DFT results

Within GFN1-xTB (tight binding), hcp Ru in P6₃/mmc (at 6 GPa) is found to have a V/N of 13.7 Å³ per atom. When Ru (P63/mmc) at ambient pressure is measured, the volume is 13.57 Å³/atom (diffraction).
Within LDA, SnPbO₂ in R3m is found to have a V/N of 17.5 Å³ per atom.
Mn₃Fe in Pmmm was studied in PBEsol (remark: doubtful), where its V/N equals 10.2 Å³ per atom.
Within MACE-MPA-0+D3(BJ) (machine-learned potential), rhombohedral Al₄C₃ (+4.5% biaxial strain in the (11-20) plane) is found to have a V/N of 12.1 Å³ per atom. As measured, unstrained Al4C3 (R-3m) has a volume of 11.42 Å³/atom (diffraction).
Within PET-OMAD-S (machine-learned potential), B1 BaO is found to have a V/N of 20.9 Å³ per atom.
Within PET-OMat-S (machine-learned potential), TaZr₃C₄ in Pm3̄m is found to have a V/N of 12.5 Å³ per atom.
Within PBEsol, Sc6FeSb2 in P-62m (-3% biaxial strain in the (0001) plane) is found to have a V/N of 20.5 Å³ per atom. Experimentally, unstrained Sc6FeSb2 (P-62m) has a volume of 21.81 Å³/atom (diffraction).
Within PBEsol, Bi₃Ni₄Sb in P6̄m2 (-1.5% uniaxial strain along [1-100]) is found to have a V/N of 18.3 Å³ per atom.